Calculated properties

1. CuGaSTe (Cc): LAK calculated Eg^dir 1.216 eV
2. In₂Ga₂BAs₅ (R3m, no. 160): MS0 DOS within ~0.2 eV of EF 0.029 states/eV per atom
3. SrRh₆Sn₃Bi (P-6m2, no. 187): LAK DOS within ~0.4 eV of EF 0.436 states/eV per atom
4. NiPtO₄ (P-3m1, no. 164), -3% uniaxial strain parallel to [0001]: TM calculated Eg^dir 0.584 eV
5. SnC₂N₂Se₂ (P-1, no. 2): HSE06 calculated energy gap 2.88 eV
6. C₈H₁₈N₂O₄ (C2/m, no. 12), at a pressure of 4 GPa: rVV10 calculated energy gap 4.55 eV
7. CsNa₂TaSe₃S (Cm, no. 8): WC (remark: doubtful: it relaxed to a cell whose proportions differ from the given one's by over 8%) V/N 30.0 Å^3/atom
8. ZnInN (P4/nmm, no. 129): rev-vdW-DF2 formation energy per atom 0.27 eV/atom
9. In₄NAs₃ (Pmm2, no. 25), +0.75% (001) biaxial strain: vdW-DF3-opt2 calculated energy gap 0.00 eV
10. ordered CsBaP₀.₅As₀.₅ (P4mm, no. 99): AM05 formation energy per atom -0.69 eV/atom
11. VNi₃ (P6₃/mmc, no. 194): r²SCAN DOS within ~0.2 eV of EF 0.810 states/eV per atom
12. C8H7BrO2 (P-1), at 6 GPa: PET-OMat-S+D3(BJ) (machine-learned potential) V/N 8.2 Å^3/atom [experimental value: C8H7BrO2 (P-1) at ambient pressure: volume 10.70 Å³/atom (173 K, diffraction)]
13. NiPd₇Al₈ (Cm, no. 8): AM05 (remark: doubtful: it includes the strain energy of another functional's geometry) formation energy per atom -0.65 eV/atom
14. CoPt (P-3m1), +1% biaxial strain in the (0001) plane: LDA net magnetic moment μ 1.04 Bohr magnetons per atom [experimental value: unstrained CoPt (tetragonal, P4/mmm): saturation moment per atom 1.18 μB (low temperature)]
15. Ag₈Ge (I4/mmm, no. 139): GFN1-xTB (tight binding) (remark: without LO-TO splitting) highest phonon wavenumber at q = 0 (without LO–TO splitting) 143 cm^-1
16. Ba₃SrAu₂O (P1, no. 1): GGA-PBEsol calculated energy gap 0.00 eV